First-principles data

CdZn3S2Se2 (P3m1) by r²SCAN0 → theoretical bandgap energy 2.76 eV
Al9Cu2Ni2Ti2 (P3m1), sheared by +3.38% between the [0001] and [11-20] axes by PET-OMat-S (machine-learned potential) → energy relative to the unstrained structure 3.166 meV per atom, stress in shear 1.953 GPa
Si2Bi2O (I4/mmm), at 2 GPa by PET-MAD-S 1.6 (machine-learned potential) → V/N 29.3 Å3/atom
GaAl2P2As (Imm2), +3% shear strain between [001] and [100] by PBEsol → theoretical minimum vertical band gap 1.455 eV
ZnMgO2 (Cm), -2.4% uniaxial deformation along [010] by PBEsol (remark: doubtful) → harmonic average of the effective mass of holes over crystal directions 0.848 m_0
B4 MgO by PBEsol (remark: without LO-TO splitting) → top zone-centre optical mode 521 cm⁻¹; vs measured: MgO (rocksalt, Fm-3m): highest zone-centre phonon = 401 cm⁻¹ (powder, IR absorption)
Zr2SiN3 (P-3m1) by rev-vdW-DF2 → formation energy -1.25 eV per atom
Ga2SeS (R3m), at 6 GPa by HSE06@PBE → theoretical minimum vertical band gap 2.045 eV
wurtzite SiGe by PBE → formation energy 0.05 eV per atom
AlGa3In2Sb6 (P3m1) by PET-MAD-S 1.6 (machine-learned potential) → V/N 31.0 Å3/atom
D03 GaFe3 by PBE → formation energy -0.09 eV per atom
Se (P3121), +3% biaxial strain in the (0001) plane by HSE06@PBE → theoretical bandgap energy 1.31 eV; vs measured: unstrained Se (P3121): band gap = 1.8 eV (0 K)
AlInP2 (P3m1) by PBEsol+D3(BJ) → bulk elastic modulus 78 GPa
alpha-AlCuCl4, sheared by +3% between the [001] and [110] axes by PBEsol → average nearest-neighbour interatomic distance 2.180 Å, minimum first-shell distance around Cl 2.156 Å, longest Cl bond length in the first coordination shell 2.298 Å
CrTaN2 (P3m1), FM by WC → magnetic moment per atom 0.34 Bohr magnetons per atom
TiZr2SiO8 (Cmmm), -2% uniaxial deformation along [100] by PBE (remark: doubtful) → electron effective mass 1.72 m_0
theta-Ni2Si, at 6 GPa by vdW-DF-cx → DOS within ~0.2 eV of EF 0.554 states/eV per atom
Sb3AgSn (Cm) by PBE (remark: without LO-TO splitting) → top zone-centre optical mode 123 cm⁻¹
GaAlO3 (I4/mcm) by PBE → electron effective mass 0.16 m_0
BP (P63/mmc) by LDA → V/N 15.4 Å3/atom; vs measured: BP (F-43m): volume = 11.68 Å³/atom (diffraction)
CuO (P63/mmc), +3% biaxial strain in (0001), no Poisson relaxation by LDA (remark: doubtful: it relaxed to a cell whose proportions differ from the given one's by over 8%) → theoretical bandgap energy 0.00 eV
antiperovskite AlTi3N, +3% strain along [110], no Poisson relaxation by LDA → theoretical bandgap energy 0.00 eV
AlB3As4 (P-6m2) by PBE+D3(BJ) → V/N 19.8 Å3/atom
HfSSe (P2/m) by LDA → V/N 22.1 Å3/atom